{"formula": "beta-InSe", "sg": "P63/mmc", "xc": "PBE+D3(BJ)", "unit-cell parameter a [Å]": 4.031, "lattice parameter c [Å]": 16.88, "measured": "a = 4, c = 16.62 Å (powder, X-ray diffraction)"}
{"formula": "ordered Sn0.25Ge0.75S0.25Se0.75", "sg": "Pm", "xc": "rev-vdW-DF2", "unit-cell parameter a [Å]": 4.452, "lattice parameter b [Å]": 3.898, "lattice parameter c [Å]": 11.04, "conventional unit cell angle β [degrees]": 90.02}
{"formula": "ordered In0.5Al1.5O3", "sg": "R3", "case": "zinc-on-aluminum substitution (site 1 of 3), 1 in 12", "xc": "DFT (PBE)", "unit-cell parameter a [Å]": 5.036, "lattice parameter c [Å]": 13.52, "mean dopant-site bond length (CN = 6) [Å]": 2.089, "change in average atomic volume [%]": 1.686}
{"formula": "In3GaN3As", "sg": "Cm", "case": "S substituting for N (site 1 of 3), under +1% of biaxial strain in the (11-20) plane (on the ordered crystal's own axes), 16.7% S", "xc": "DFT (PBEsol)", "unit-cell parameter a [Å]": 6.245, "lattice parameter b [Å]": 3.612, "lattice parameter c [Å]": 12.43, "mean dopant-site bond length (CN = 4) [Å]": 2.532, "change in average atomic volume [%]": 2.440}
{"formula": "TaSi4C5", "sg": "P3m1", "xc": "DFT (PBEsol)", "unit-cell parameter a [Å]": 3.129, "lattice parameter c [Å]": 13.11}
{"formula": "GaSrLi3Te4", "sg": "P-43m", "case": "mercury-on-gallium substitution, 1 in 4", "xc": "DFT (PBEsol)", "unit-cell parameter a [Å]": 6.569, "mean dopant-site bond length (CN = 4) [Å]": 2.843, "change in average atomic volume [%]": 2.237}
{"formula": "ordered Sn0.5Si0.5O2", "sg": "Cmmm", "case": "nitrogen-on-oxygen substitution (4-fold site), under +3% of biaxial strain in the (010) plane ({110} on the underlying tetragonal axes), 12.5% N", "xc": "DFT (PBE)", "unit-cell parameter a [Å]": 6.516, "lattice parameter b [Å]": 6.519, "lattice parameter c [Å]": 3.067, "mean dopant-site bond length (CN = 4) [Å]": 2.081, "change in average atomic volume [%]": 0.741}
{"formula": "ordered In0.75Ga0.25Se", "sg": "P3m1", "case": "phosphorus-on-selenium substitution (site 1 of 4), 1 in 16", "xc": "PBE+D3(BJ)", "unit-cell parameter a [Å]": 3.988, "lattice parameter c [Å]": 16.13, "mean dopant-site bond length (CN = 3) [Å]": 2.505, "change in average atomic volume [%]": -1.087}
{"formula": "FeCdO2", "sg": "R-3m", "case": "nitrogen-on-oxygen substitution, 25% N", "xc": "DFT (PBE)", "remark": "doubtful", "unit-cell parameter a [Å]": 3.129, "lattice parameter c [Å]": 16.51}
{"formula": "Ti5SiN8", "sg": "I-4", "case": "gallium-on-titanium substitution (site 1 of 2), 1 in 10", "xc": "DFT (r2SCAN)", "unit-cell parameter a [Å]": 6.996, "lattice parameter c [Å]": 6.945, "mean dopant-site bond length (CN = 4) [Å]": 1.922, "change in average atomic volume [%]": -0.055}
{"formula": "ScGaAlN3", "sg": "P3m1", "case": "Mg substituting for Sc, 1 in 4", "xc": "DFT (PBE)", "unit-cell parameter a [Å]": 3.034, "lattice parameter c [Å]": 7.396, "mean dopant-site bond length (CN = 6) [Å]": 2.205, "change in average atomic volume [%]": -1.050}
{"formula": "face-centered cubic Ti", "xc": "DFT (PBEsol)", "unit-cell parameter a [Å]": 4.050, "calculated density [g/cm³]": 4.787, "mean nearest-neighbor separation [Å]": 2.863, "mean Ti–neighbor distance (12 nearest neighbors) [Å]": 2.863, "measured": "Ti (P63/mmc): density = 4540 kg/m³ (at STP); Ti (fcc, Fm-3m): a = 4.02 Å (film, nanostructure, nanocrystalline, initial growth stage, ion-beam sputtered)"}
{"formula": "Al2GaN3", "sg": "P3m1", "case": "tin-on-aluminum substitution (site 2 of 2), 1 in 8", "xc": "DFT (PBEsol)", "unit-cell parameter a [Å]": 3.166, "lattice parameter c [Å]": 7.754, "mean dopant-site bond length (CN = 4) [Å]": 2.092, "change in average atomic volume [%]": 4.123}
{"formula": "ScBaGeH", "sg": "P-6m2", "case": "strontium-on-barium substitution, 1 in 8", "xc": "DFT (r2SCAN)", "unit-cell parameter a [Å]": 4.703, "lattice parameter c [Å]": 4.739, "mean dopant-site bond length (CN = 3) [Å]": 2.634, "change in average atomic volume [%]": -1.075}
{"formula": "CuAu-ordered GaAs0.5Sb0.5", "sg": "P-4m2", "case": "silicon-on-gallium substitution, 1 in 16", "xc": "DFT (PBE)", "unit-cell parameter a [Å]": 4.245, "lattice parameter c [Å]": 5.994, "mean dopant-site bond length (CN = 4) [Å]": 2.548, "change in average atomic volume [%]": 0.317}
{"formula": "In3AlSb2As2", "sg": "C2", "xc": "DFT (r2SCAN)", "unit-cell parameter a [Å]": 13.84, "lattice parameter b [Å]": 6.236, "lattice parameter c [Å]": 6.228, "conventional unit cell angle β [degrees]": 116.3}
{"formula": "InAl2P2As", "sg": "P3m1", "case": "Se substituting for P (next to 3 Al and 1 In), 25% Se", "xc": "DFT (PBEsol)", "unit-cell parameter a [Å]": 4.054, "lattice parameter c [Å]": 10.01, "mean dopant-site bond length (CN = 4) [Å]": 2.593, "change in average atomic volume [%]": 3.886}
{"formula": "In2Ag9Au", "sg": "P4/mmm", "case": "cadmium-on-indium substitution, 1 in 4", "xc": "DFT (r2SCAN)", "unit-cell parameter a [Å]": 4.155, "lattice parameter c [Å]": 12.48, "mean dopant-site bond length (CN = 12) [Å]": 2.948, "change in average atomic volume [%]": -0.430}
{"formula": "TiSi", "case": "slab cut parallel to the (100) plane, about 7 Å thick", "xc": "DFT (PBE)", "unit-cell parameter a [Å]": 3.810, "lattice parameter b [Å]": 4.192, "mean nearest-neighbor separation [Å]": 2.639, "thickness between the outermost atoms [Å]": 5.532}
{"formula": "SnMgAs2", "sg": "R3m", "case": "copper-on-magnesium substitution, 1 in 7", "xc": "DFT (PBEsol)", "unit-cell parameter a [Å]": 4.245, "lattice parameter c [Å]": 20.74, "mean dopant-site bond length (CN = 4) [Å]": 2.348, "change in average atomic volume [%]": -2.174}
{"formula": "K2NiF4-type MgRb2F4", "sg": "I4/mmm", "xc": "DFT (PBEsol)", "unit-cell parameter a [Å]": 4.054, "lattice parameter c [Å]": 13.73, "measured": "a = 4.055, c = 13.79 Å (K2NiF4 type)"}
{"formula": "SbAsI6", "sg": "R3", "xc": "r2SCAN+D3(BJ)", "unit-cell parameter a [Å]": 7.319, "lattice parameter c [Å]": 20.48, "calculated density [g/cm³]": 5.023, "mean nearest-neighbor separation [Å]": 2.858, "mean layer spacing [Å]": 6.828}
{"formula": "ordered Ti0.25Zr0.75S0.25Se1.75", "sg": "P3m1", "case": "antimony-on-selenium substitution (site 5 of 7), 1 in 21", "xc": "PBE+D3(BJ)", "unit-cell parameter a [Å]": 3.660, "lattice parameter c [Å]": 23.73, "mean dopant-site bond length (CN = 3) [Å]": 2.927, "change in average atomic volume [%]": -0.358}
{"formula": "RbBF4", "sg": "Cmcm", "case": "zinc-on-boron substitution, 1 in 6", "xc": "DFT (PBEsol)", "unit-cell parameter a [Å]": 7.699, "lattice parameter b [Å]": 7.189, "lattice parameter c [Å]": 7.871, "mean dopant-site bond length (CN = 4) [Å]": 1.811, "change in average atomic volume [%]": -0.241}
{"formula": "wurtzite CdO", "case": "lanthanum-on-cadmium substitution, 1 in 18", "xc": "DFT (PBEsol)", "unit-cell parameter a [Å]": 3.696, "lattice parameter c [Å]": 5.552, "mean dopant-site bond length (CN = 4) [Å]": 2.293, "change in average atomic volume [%]": 0.778}
{"formula": "WO3", "sg": "P4/nmm", "case": "tantalum-on-tungsten substitution, 12.5% Ta", "xc": "DFT (PBE)", "unit-cell parameter a [Å]": 5.407, "lattice parameter c [Å]": 3.953, "mean dopant-site bond length (CN = 5) [Å]": 1.951, "change in average atomic volume [%]": 0.746}
{"formula": "wurtzite GaP", "case": "tin-on-phosphorus substitution, 1 in 18", "xc": "DFT (PBEsol)", "unit-cell parameter a [Å]": 3.847, "lattice parameter c [Å]": 6.388, "mean dopant-site bond length (CN = 4) [Å]": 2.542, "change in average atomic volume [%]": 1.988}
{"formula": "Al4CuPt", "sg": "Cmme", "xc": "DFT (PBE)", "unit-cell parameter a [Å]": 5.220, "lattice parameter b [Å]": 8.529, "lattice parameter c [Å]": 8.540}
{"formula": "ZrTiN2", "sg": "R-3m", "case": "Pb substituting for Ti, 1 in 7", "xc": "DFT (PBEsol)", "unit-cell parameter a [Å]": 3.177, "lattice parameter c [Å]": 15.23, "mean dopant-site bond length (CN = 6) [Å]": 2.399, "change in average atomic volume [%]": 4.983}
{"formula": "NiCo3Si4", "sg": "R3", "case": "aluminum-on-silicon substitution (next to 6 Co, 1 Ni and 6 Si), 12.5% Al", "xc": "DFT (r2SCAN)", "unit-cell parameter a [Å]": 6.218, "lattice parameter c [Å]": 7.710, "mean dopant-site bond length (CN = 13) [Å]": 2.549, "change in average atomic volume [%]": 1.122}
{"formula": "monoclinic ZrO2", "case": "nitrogen-on-oxygen substitution (3-fold site), 1 in 16", "xc": "DFT (PBEsol)", "unit-cell parameter a [Å]": 5.150, "lattice parameter b [Å]": 5.224, "lattice parameter c [Å]": 5.282, "mean dopant-site bond length (CN = 3) [Å]": 2.133, "change in average atomic volume [%]": 0.337}
{"formula": "Hf3CN2", "sg": "I4/mmm", "xc": "DFT (PBE)", "unit-cell parameter a [Å]": 3.227, "lattice parameter c [Å]": 13.79, "calculated density [g/cm³]": 13.31, "mean nearest-neighbor separation [Å]": 2.268, "shortest interatomic distance [Å]": 2.253}